* NaTlBaO3 [C2/c]: r²SCAN atomic volume 16.3 Å3/atom
* Mn2Ni5Sn [No. 55]: r²SCAN atomic volume 12.5 Å3/atom
* PdPtAu14 [No. 38]: r²SCAN atomic volume 17.2 Å3/atom
* Hf3SnN2 [P63/mmc]: r²SCAN atomic volume 14.8 Å3/atom
* Na2ZnGe2S6 [No. 9]: r²SCAN atomic volume 23.3 Å3/atom; vs experiment: volume = 22.68 Å³/atom (293 K, diffraction)
* Y3Ir2PtZn3 [No. 189]: r²SCAN atomic volume 19.1 Å3/atom
* ZrTi5 [No. 65]: r²SCAN atomic volume 18.4 Å3/atom
* Eu5Re2O12 [C2/m]: r²SCAN atomic volume 14.2 Å3/atom